formula; space group; system; theory; result; measured
ordered Cd0.5Zn0.5Te; Pmm2, orthorhombic; (001) plane strained biaxially by +0.5%; PBE0@PBE; calculated direct band gap 2.205 eV; -
SiO2; Pccn; +0.8% biaxial strain in the (100) plane; Tersoff (force field); mean atomic volume 14.8 A^3/atom; unstrained SiO2 (P3221): volume = 12.56 Å³/atom (298 K, diffraction)
Cu4V4NbP4; I4/m, tetragonal; -; DFT (PBE); ΔHf -0.47 eV/atom; -
Ga3PAs2; P3m1, trigonal; -; DFT (PBE); CBM effective mass 0.04 m₀; -